- Cd2 Cl8 Mg1 Zn1, sheet: HSE06@PBE theoretical electronic band gap 5.44 eV
- monoclinic Ag₂CO₃, (001) surface, film 14.8 angstroms in thickness: rSCAN theoretical electronic band gap 1.10 eV; vs measured: Ag2CO3 (P21/m): optical gap 2.36 eV (from a Tauc plot for an indirect gap, at an unstated temperature, by diffuse reflectance, on a powder)
- Pt2 Si3 (P6₃/mmc), (0001) surface, film 12.0 angstroms in thickness: PW91 theoretical electronic band gap 0.00 eV
- Ge1 Hf4 O16 Si1 Sn2 (P4̄m2): HSE06@PBE theoretical electronic band gap 4.98 eV
- orthorhombic SrF₂, (001) surface, film 3.7 angstroms in thickness: PBE0@PBE theoretical electronic band gap 9.75 eV
- zinc blende GaP, (110) surface, film 15.6 angstroms in thickness: PBE+D3(BJ) theoretical electronic band gap 1.16 eV; vs measured: bulk GaP (F-43m): band gap 2.2 eV (surface-barrier photoresponse)
- S1 Sb4 Se1 Te4 (Pm): PBE theoretical electronic band gap 0.33 eV
- WZ AlAs, (101̄0) surface, film 3.5 angstroms in thickness: LAK theoretical electronic band gap 2.97 eV; vs measured: bulk AlAs (zinc blende, F-43m): band gap 2.1 eV (photoresponse of surface barrier contact)
- O5 Ta2 (Pmmn), (010) surface, film 19.5 angstroms in thickness: PBE theoretical electronic band gap 0.98 eV; vs measured: bulk O5 Ta2 (Amm2): band gap 4.0 eV (powder, diffuse reflectance)
- F6 Rb1 Sn1 Tl1 (P3m1): HSE06 theoretical electronic band gap 6.24 eV
- alpha-CaF₂, (111) surface, film 6.2 angstroms in thickness: HSE06 theoretical electronic band gap 8.47 eV; vs measured: bulk CaF2 (Fm-3m): band gap 12.0 eV (approximate value)
- C1 Hf1 N1 Ti1 (P4/mmm), (110) surface, film 4.5 angstroms in thickness: PBE theoretical electronic band gap 0.00 eV